Calculated properties

MACE-MPA-0 (machine-learned potential) gives tetragonal ZrTiNi2Ge4 (space group P4mm) (at 15 GPa) a volume per atom of 14.1 Å³ per atom. DFT (PBEsol) gives tetragonal CsCuI2 (space group P4/nmm) a volume per atom of 36.2 Å³ per atom. PET-OMat-S (machine-learned potential) predicts that copper (Cu) has a volume per atom of 11.8 Å³ per atom. In experiments on it, the volume is 11.81 Å³/atom (diffraction). DFT (r2SCAN) gives Rb2Mg3GeP4 (space group C222) an average electron effective mass of 0.46 m_0. r2SCAN+rVV10 predicts that rhombohedral Ge5SiC2 (space group R3m) has a volume per atom of 16.6 Å³ per atom. SevenNet-0 (machine-learned potential) gives Zn4SnSiO8 (space group I-4) a Debye temperature from elastic constants of 359.8 K. DFT (PBEsol) predicts that hexagonal Zr3RhPd2Al3 (space group P-62m) has a volume per atom of 17.2 Å³ per atom. DFT (LDA) gives orthorhombic Cs2PtCl2Br2 (space group Pmm2) (-2% biaxial strain in the (001) plane) a calculated energy band gap of 1.68 eV. DFT (PBEsol) gives orthorhombic NiSbO2 (space group C222_1) (+3% uniaxial strain along [100], other dimensions held) (remark: without LO-TO splitting) a top zone-centre optical mode of 519 1/cm. PET-OMat-S (machine-learned potential) predicts that rhombohedral V2CuC (space group R-3m) has a formation energy of -0.27 eV atom⁻¹. DFT (r2SCAN) gives rhombohedral MgCdZn2Te4 (space group R3m) a formation energy of -0.67 eV atom⁻¹. DFT (PBEsol) gives Mg5Zr3 (space group I4/mmm) a volume per atom of 21.5 Å³ per atom. DFT (r2SCAN) predicts that orthorhombic SrSnPbTe3 (space group Imm2) (remark: without LO-TO splitting) has a top zone-centre optical mode of 146 1/cm. hybrid DFT (HSE06) gives CaAlGeH (space group P3m1) an average electron effective mass of 0.25 m_0. AM05 gives monoclinic TiGeN2O (space group Cc) (remark: doubtful: it includes the strain energy of another functional's geometry) a mixing energy relative to Ge2N2O and Ti2N2O in the Cmc21 structure of 30.15 meV atom⁻¹. SOGGA predicts that monoclinic Cd2Sn2BiAs3 (space group C2) has a lowest zone-center optical phonon frequency (negative if imaginary) of 28.27 1/cm.